Computed values

Compound	Symmetry	Case	Theory	Remark	Result	observed
Suzuki phase Li₆MgF₈	-	neutral missing F atom (6-fold site), 30-atom supercell	PBEsol	-	net spin magnetisation per cell 1 μB; highest spin magnetic moment among all atomic sites 0.017 μB	-
TiNbO₄	#22	-	PBEsol	-	net magnetization 0.1 μB/atom	-
yttrium orthoniobate (YNbO₄)	#13	(001)-oriented surface, film 10.6 angstroms in thickness	LDA	-	calculated minimum vertical band gap 3.442 eV	YNbO4 (C2/c): optical gap 4.4 eV (at an unstated temperature, from Tauc plots of transmittance, on a single crystal)
Al₄PAs₂Sb	#25	-	PBE	-	bulk modulus B 65 GPa	-
HfZr	P-6m2	(11-20) surface, 9.5 Å film	WC	doubtful: it includes the strain energy of another functional's geometry	surface energy per unit area 1.9 J m⁻²	-
HfZrO4	P21/m	-	HSE06@PBE	-	calculated band-gap energy 6.2 eV	-
rocksalt zirconium(III) nitride	-	(001)-oriented surface, film 11.5 angstroms in thickness	PBE	-	electron work function 2.3 eV	ZrN (Fm-3m): work function 3.9 eV
YTaGa₆	#107	(100)-oriented surface, film 4.0 angstroms in thickness	PBE	doubtful: the cells may differ in a second way, such as a distortion that only some of them made, so their differences needn't come from the stated change	density of states within about 0.2 eV of the Fermi energy 0.562 states/eV per atom	-
rhombohedral lanthanum aluminium oxide	-	neutral missing Al atom, 40-atom supercell	PBEsol	-	mean radial displacement of the defect's first coordination shell (positive outward) 0.090 Å; largest displacement of a host atom 0.130 Å	-
Sn₃ZnO₄	#107	atomically thin sheet, 1L	PBE+D3(BJ)	doubtful	ionization potential 5.3 eV	-
SnGeSi	#156	neutral antisite Ge on the Si sublattice (next to 3 Ge and 1 Sn), 24-atom supercell	PBEsol	doubtful	density of states within about 0.4 eV of the Fermi energy 0.081 states/eV per atom	-
CsCl-type LiAg	Pm-3m	(110) surface, 9.0 Å film	rSCAN	-	electron work function 3.6 eV	-
zirconium(IV) telluride (ZrTe₂)	#164	atomically thin sheet, layer count 3	PBE+D3(BJ)	-	energy of cleavage 0.6 J m⁻²	-
ditantalum pentoxide (Ta₂O₅)	#59	(010)-oriented surface, film 13.0 angstroms in thickness	HSE06@PBE	-	calculated band-gap energy 2.8 eV	bulk Ta2O5 (phase not stated): band gap 4.2 eV (300 K)
In3GaSe3S	Cm	-	PBE+D3(BJ)	-	avg. interlayer spacing 8.148 Å	-
ZrSnTi₂Se₈	-	atomically thin sheet	PBEsol	-	enthalpy of mixing from the two-dimensional end members ZrTiSe₄ and SnTiSe₄ of the same structure type 15.78 meV/atom	-